Q: What does HSE06@PBE give for Cd1 S1 Se2 Zn2 (Cm) (-0.5% uniaxial strain along [100])?
A: The calculated band gap is 1.89 eV.

Q: What does r2SCAN meta-GGA give for Mn2 O9 Sr3 W1 (P6_3mc)?
A: The largest spin moment on one atom is 4.190 μB.

Task: estimate the r2SCAN meta-GGA result for Cd4SSe2Te (P3m1) (-1.5% biaxial strain in the (0001) plane).
Answer: volume 29.0 Å³ per atom

In experiments on MgSe (NaCl type (B1), Fm-3m), the formation enthalpy is -272 kJ/mol, or -1.41 eV/atom (298 K).
Q: What does WC give for wurtzite MgSe?
A: The energy of formation is -1.23 eV per atom.

Task: estimate the r2SCAN meta-GGA result for Ba1 Hf2 O6 Sr1 (P4/mmm) (at 3 GPa).
Answer: volume 13.9 Å³ per atom

Q: What does DFT (PBE) give for Au1 Cu1 I2 (R3m) (at 1.5 GPa)?
A: The volume is 30.1 Å³ per atom.

Experiment gives Al1 Ga1 O3 (alloy, R-3c) a band gap of 6.45 eV (film, XPS energy-loss onset).
Q: What does HSE06@PBE give for Al1 Ga1 O3 (R3m) (+1.6% biaxial strain in the (11-20) plane, other dimensions held)?
A: The calculated smallest direct gap is 4.422 eV.

Task: estimate the r2SCAN meta-GGA result for clinopyroxene CaCoSi2O6 (remark: doubtful: the gap is so narrow that the bands may be crossed or inverted).
Answer: calculated band gap 0.14 eV

Experimentally, unstrained Br4 K2 Pt1 (P4/mmm) has a highest zone-centre phonon of 232 cm⁻¹ (vibrational spectroscopy).
Task: estimate the DFT (PBE) result for Br4 K2 Pt1 (P4/mmm) (+1.6% biaxial strain in the (001) plane) (remark: without LO-TO splitting).
Answer: top optical phonon 219 cm⁻¹

Task: estimate the revPBE+D3(BJ) result for As1 Ga3 P1 Sb1 (Imm2).
Answer: energy of formation -0.20 eV per atom

Q: What does MACE-MPA-0+D3(BJ) (machine-learned potential) give for LaYAl2O6 (R32) (-2.4% uniaxial strain along [0001])?
A: The volume is 10.4 Å³ per atom.

Q: What does r2SCAN meta-GGA give for wurtzite AlN (P63mc) (+3% biaxial strain in the (0001) plane, other dimensions held)?
A: The energy relative to the unstrained cell is 29.88 meV/atom and the mean in-plane stress, positive in tension is 14.39 GPa.

Q: What does LAK give for Co1 Cu1 Mo2 (P4/mmm) (on the lattice of CoCuAl2)?
A: The net moment is 0.63 μB per atom.

Task: estimate the rev-vdW-DF2 result for a two-dimensional (2D) nanosheet of Mo1 Te4 Ti1 (+1% uniaxial strain along a shortest lattice vector) (remark: doubtful).
Answer: work function 5.10 eV

Q: What does PW91 give for C1 Cr1 N1 Ru1 (P-6m2)?
A: The density of states within about 0.2 eV of the Fermi level is 0.621 states/eV per atom.

Task: estimate the DFT (PBE) result for Ge3 Hf3 N8 (R-3m).
Answer: energy of formation -0.77 eV per atom

Q: What does DFT (PBE) give for O6 Ru1 Sr2 Zr1 (P4/mmm) (started as P4mm)?
A: The volume is 13.5 Å³ per atom.

Q: What does DFT (PBE) give for cubic pyrochlore Y2Ge2O7?
A: The mean electron mass is 0.31 electron masses.

Q: What does SevenNet-l3i5 (machine-learned potential) give for Mg1 S3 Zn2 (P3m1)?
A: The elastic constant C44 is 20.83 GPa, the Poisson's ratio (Hill average) is 0.329, the longitudinal speed of sound in a polycrystal is 5.460 km/s, the transverse speed of sound in a polycrystal is 2.756 km/s and the elastic Debye temperature is 332.6 K.

Task: estimate the PET-OMat-S (machine-learned potential) result for As2 K1 Mn1 Ru1 (I-4m2).
Answer: elastic constant C44 18.58 GPa

Task: estimate the rev-vdW-DF2 result for hexagonal Ge2Sb2Te5 (P-3m1).
Answer: volume 30.1 Å³ per atom

Q: What does BLYP give for Co1 Ni1 Ru2 (P3m1)?
A: The density of states within about 0.2 eV of the Fermi level is 1.200 states/eV per atom, the mean Fermi velocity is 3.148 10⁵ m/s, the spin polarisation near the Fermi level is -19.11 % and the largest spin moment on one atom is 1.399 μB.

Q: What does DFT (PBE) give for Al1 N3 Sc2 (I4/mmm) (+2.4% biaxial strain in the (110) plane)?
A: The energy relative to the unstrained cell is 14.38 meV/atom and the mean in-plane stress, positive in tension is 8.686 GPa.

Task: estimate the DFT (PBE) result for Ir2Pd2GeSi (P3m1).
Answer: lattice constant a 4.121 Å, lattice constant c 6.197 Å, density 12.72 g/cm³, mean distance to the nearest neighbour 2.486 Å, shortest distance from Ge to its first shell of neighbours 2.465 Å and longest distance from Ge to its first shell of neighbours 2.566 Å